Calculated properties

In experiments on ScPtSn (P-62c), the volume is 19.13 Å³/atom (diffraction). PBEsol gives ScPtSn in F-43m an average volume per atom of 21.2 Å³ per atom.